Simulation summary

Compound & Space group & experimental value & Theory & Remark & Result \\
\hline
tantalum digermanide & No. 139 & - & DFT-PBEsol & - & frequency of the lowest Γ-point optical mode (negative values denote imaginary frequencies) 166.7 cm⁻¹ \\
Zr2SnSSe5 & No. 156 & - & r2SCAN+D3(BJ) & - & m_e* 0.46 m0 \\
LaSc2In3Te6 & Cm & - & DFT (r2SCAN) & - & V/N 33.6 Å³ per atom \\
IrGa2 & Fm-3m & IrGa2 (Cmcm): volume = 15.32 Å³/atom (diffraction) & DFT-PBEsol & - & V/N 16.8 Å³ per atom \\
KHI2 & R-3m & - & hybrid DFT (HSE06) & without LO-TO splitting & maximum zone-center phonon frequency (no LO-TO splitting) 603 cm⁻¹ \\
K2CaIBr3 & No. 8 & - & DD-RSH-CAM & - & theoretical band gap E_g 6.15 eV \\
SrCu2Se2 & No. 164 & - & DFT-PBEsol & - & ΔH_f -0.84 eV atom⁻¹ \\
In2GaAlP4 & No. 8 & - & B1WC & - & theoretical minimum direct band gap 1.936 eV \\
ZnTiF6 & Fm-3m & - & hybrid DFT (HSE06) & - & polycrystalline Poisson's ratio ν (Hill average) 0.328; polycrystalline longitudinal sound velocity 6.556 km s⁻¹; shear sound speed (polycrystalline) 3.316 km s⁻¹; Debye temperature (elastic) 451.5 K \\
MoW2RuCN & No. 44 & - & r2SCAN+SOC & - & theoretical band gap E_g 0.00 eV \\
EuBi2O4I & No. 123 & - & DFT-PBEsol & - & frequency of the lowest Γ-point optical mode (negative values denote imaginary frequencies) 55.84 cm⁻¹ \\
indium metal & No. 166 & In (I4/mmm): plasma energy = 10.9 eV (unrestricted Drude plus two-Lorentz fit) & DFT-PBEsol & - & N(E) within ~0.2 eV of E_F 0.517 states/eV per atom; orientationally averaged unscreened plasma frequency 9.798 eV; basal-plane Drude plasma energy ħω_p 9.520 eV; intraband plasma frequency ω_p (E ∥ c) 10.33 eV; directionally averaged resistivity–mean free path product 7.457 10⁻¹⁶ Ω m²; basal-plane ρλ 7.864 10⁻¹⁶ Ω m² \\